Within r²SCAN+U shifted to the HSE06 gap, CrFe3Li3O8 (No. 12) is found to have a RI (long-wavelength limit) of 2.20, a high-frequency dielectric constant of 4.84, a refractive index n (λ = 589 nm) of 2.51, a long-wavelength refractive-index anisotropy of 0.415, a birefringence (λ = 589 nm) of 0.883 and an energy at which direct absorption first reaches 1 per micrometre of 2.25 eV.
Within r²SCAN+U shifted to the HSE06 gap, ZnFeO(PO4) (Cc) is found to have a RI (long-wavelength limit) of 1.85, a high-frequency dielectric constant of 3.42, a refractive index n (λ = 589 nm) of 1.90, a long-wavelength refractive-index anisotropy of 0.171, a birefringence (λ = 589 nm) of 0.207 and an Abbe no. of 21.
Within r²SCAN shifted to the HSE06 gap, MnSrLi3N3 (No. 148) is found to have a RI (long-wavelength limit) of 2.37, a high-frequency dielectric constant of 5.61, a refractive index n (λ = 589 nm) of 2.55, a long-wavelength refractive-index anisotropy of 0.250, a birefringence (λ = 589 nm) of 0.314 and an energy at which direct absorption first reaches 1 per micrometre of 2.69 eV.
Within r²SCAN+U shifted to the HSE06 gap, Pd3NiRb2F12 (No. 5) is found to have a RI (long-wavelength limit) of 1.77, a high-frequency dielectric constant of 3.12, a refractive index n (λ = 589 nm) of 1.91, a long-wavelength refractive-index anisotropy of 0.169, a birefringence (λ = 589 nm) of 0.309 and an energy at which direct absorption first reaches 1 per micrometre of 2.62 eV.
Within r²SCAN+rVV10 shifted to the HSE06 gap, orthorhombic Sb2Se3 is found to have a RI (long-wavelength limit) of 3.89, a high-frequency dielectric constant of 15.1, a refractive index n (λ = 589 nm) of 5.36, a long-wavelength refractive-index anisotropy of 0.682, a birefringence (λ = 589 nm) of 1.696 and an energy at which direct absorption first reaches 1 per micrometre of 1.50 eV. In experiments on it, the refractive index is 4.939 (at 800 nm, crystalline state, ellipsometry) and the electronic permittivity is 13.7 (Sb2S3 type, single crystal, in the basal plane, 300 K, infrared reflectivity).
Within r²SCAN shifted to the HSE06 gap, SrHfP2O8 (No. 15) is found to have a RI (long-wavelength limit) of 1.66, a high-frequency dielectric constant of 2.76, a refractive index n (λ = 589 nm) of 1.68, a long-wavelength refractive-index anisotropy of 0.035, a birefringence (λ = 589 nm) of 0.038 and an Abbe no. of 64.
Within r²SCAN shifted to the HSE06 gap, MoCoKS3 (No. 11) is found to have a RI (long-wavelength limit) of 2.76, a high-frequency dielectric constant of 7.62, a refractive index n (λ = 589 nm) of 3.58, a long-wavelength refractive-index anisotropy of 0.731, a birefringence (λ = 589 nm) of 1.786 and an energy at which direct absorption first reaches 1 per micrometre of 1.65 eV.
Within r²SCAN shifted to the HSE06 gap, In2CdGeN4 (No. 121) is found to have a RI (long-wavelength limit) of 2.56, a high-frequency dielectric constant of 6.53, a refractive index n (λ = 589 nm) of 2.61, a long-wavelength refractive-index anisotropy of 0.020, a birefringence (λ = 589 nm) of 0.085 and an energy at which direct absorption first reaches 1 per micrometre of 1.21 eV.
Mn2RuC6N6 (No. 162) was studied in r²SCAN shifted to the HSE06 gap, where its RI (long-wavelength limit) equals 1.97, its high-frequency dielectric constant equals 3.89, its refractive index n (λ = 589 nm) equals 2.03, its long-wavelength refractive-index anisotropy equals 0.223, its birefringence (λ = 589 nm) equals 0.248 and its Abbe no. equals 25.
Al2MgTe4 (No. 121) was studied in r²SCAN+rVV10 shifted to the HSE06 gap, where its RI (long-wavelength limit) equals 2.57, its high-frequency dielectric constant equals 6.59, its refractive index n (λ = 589 nm) equals 2.79, its long-wavelength refractive-index anisotropy equals 0.015, its birefringence (λ = 589 nm) equals 0.028 and its energy at which direct absorption first reaches 1 per micrometre equals 2.43 eV.
Ca4AsS2Br (No. 139) was studied in r²SCAN+rVV10 shifted to the HSE06 gap, where its RI (long-wavelength limit) equals 2.31, its high-frequency dielectric constant equals 5.35, its refractive index n (λ = 589 nm) equals 2.55, its long-wavelength refractive-index anisotropy equals 0.010, its birefringence (λ = 589 nm) equals 0.065 and its energy at which direct absorption first reaches 1 per micrometre equals 2.26 eV.
BiBa4AsI2 (No. 10) was studied in r²SCAN+rVV10 shifted to the HSE06 gap, where its RI (long-wavelength limit) equals 2.50, its high-frequency dielectric constant equals 6.27, its refractive index n (λ = 589 nm) equals 2.83, its long-wavelength refractive-index anisotropy equals 0.038, its birefringence (λ = 589 nm) equals 0.094 and its energy at which direct absorption first reaches 1 per micrometre equals 1.53 eV.
C10H6Cl3NO2S (P-1) was studied in r²SCAN+rVV10 shifted to the HSE06 gap, where its RI (long-wavelength limit) equals 2.05, its high-frequency dielectric constant equals 4.22, its refractive index n (λ = 589 nm) equals 2.56, its long-wavelength refractive-index anisotropy equals 0.901, its birefringence (λ = 589 nm) equals 1.777 and its energy at which direct absorption first reaches 1 per micrometre equals 2.15 eV.
Fr2TlYCl6 (Fm-3m) was studied in r²SCAN+rVV10 shifted to the HSE06 gap, where its RI (long-wavelength limit) equals 1.74, its high-frequency dielectric constant equals 3.04, its refractive index n (λ = 589 nm) equals 1.78, its Abbe no. equals 33, its energy at which direct absorption first reaches 1 per micrometre equals 5.14 eV and its calculated offset of the absorption onset above the band gap equals 0.10 eV.
Within r²SCAN shifted to the HSE06 gap, monoclinic Ga2S3 is found to have a RI (long-wavelength limit) of 2.36, a high-frequency dielectric constant of 5.57, a refractive index n (λ = 589 nm) of 2.47, a long-wavelength refractive-index anisotropy of 0.006, a birefringence (λ = 589 nm) of 0.008 and an Abbe no. of 16. As measured, it has a size of the birefringence of 0.0239 (β, monoclinic, single crystal). As measured, Ga2S3 (γ, F-43m) has an electronic permittivity of 5.8 (298 K, infrared reflectivity).
Within r²SCAN shifted to the HSE06 gap, Na2RbB6O10Cl (No. 19) is found to have a RI (long-wavelength limit) of 1.54, a high-frequency dielectric constant of 2.36, a refractive index n (λ = 589 nm) of 1.55, a long-wavelength refractive-index anisotropy of 0.015, a birefringence (λ = 589 nm) of 0.015 and an Abbe no. of 72.
Within r²SCAN shifted to the HSE06 gap, Ir2CdO6 (No. 162) is found to have a RI (long-wavelength limit) of 3.73, a high-frequency dielectric constant of 13.9, a refractive index n (λ = 589 nm) of 2.50, a long-wavelength refractive-index anisotropy of 1.924, a birefringence (λ = 589 nm) of 1.941 and an energy at which direct absorption first reaches 1 per micrometre of 1.35 eV.
AmRb3O4 (No. 13) was studied in r²SCAN shifted to the HSE06 gap, where its RI (long-wavelength limit) equals 1.99, its high-frequency dielectric constant equals 3.96, its refractive index n (λ = 589 nm) equals 2.42, its long-wavelength refractive-index anisotropy equals 0.289, its birefringence (λ = 589 nm) equals 1.019 and its energy at which direct absorption first reaches 1 per micrometre equals 2.21 eV.
Within r²SCAN shifted to the HSE06 gap, Nd6Si4S17 (P-1) is found to have a RI (long-wavelength limit) of 2.39, a high-frequency dielectric constant of 5.73, a refractive index n (λ = 589 nm) of 2.51, a long-wavelength refractive-index anisotropy of 0.057, a birefringence (λ = 589 nm) of 0.067 and an Abbe no. of 16.
Cr4MgCu2S8 (No. 166) was studied in r²SCAN shifted to the HSE06 gap, where its RI (long-wavelength limit) equals 3.00, its high-frequency dielectric constant equals 9.00, its refractive index n (λ = 589 nm) equals 3.58, its long-wavelength refractive-index anisotropy equals 0.008, its birefringence (λ = 589 nm) equals 0.119 and its energy at which direct absorption first reaches 1 per micrometre equals 1.66 eV.
Within r²SCAN shifted to the HSE06 gap, K2PdC2O6 (No. 12) is found to have a RI (long-wavelength limit) of 1.70, a high-frequency dielectric constant of 2.88, a refractive index n (λ = 589 nm) of 1.73, a long-wavelength refractive-index anisotropy of 0.210, a birefringence (λ = 589 nm) of 0.237 and an Abbe no. of 27.
Within r²SCAN shifted to the HSE06 gap, AmGeF7 (P21) is found to have a RI (long-wavelength limit) of 1.48, a high-frequency dielectric constant of 2.19, a refractive index n (λ = 589 nm) of 1.49, a long-wavelength refractive-index anisotropy of 0.021, a birefringence (λ = 589 nm) of 0.025 and an Abbe no. of 54.
C9H13N5S2 (No. 2) was studied in r²SCAN+rVV10 shifted to the HSE06 gap, where its RI (long-wavelength limit) equals 1.90, its high-frequency dielectric constant equals 3.60, its refractive index n (λ = 589 nm) equals 1.97, its long-wavelength refractive-index anisotropy equals 0.480, its birefringence (λ = 589 nm) equals 0.566 and its Abbe no. equals 15.
Within r²SCAN shifted to the HSE06 gap, P2Te2O9 (No. 9) is found to have a RI (long-wavelength limit) of 1.90, a high-frequency dielectric constant of 3.63, a refractive index n (λ = 589 nm) of 1.94, a long-wavelength refractive-index anisotropy of 0.076, a birefringence (λ = 589 nm) of 0.084 and an Abbe no. of 33. In the lab, it shows a size of the birefringence of 0.1379 (at 404.66 nm, from measured refractive indices).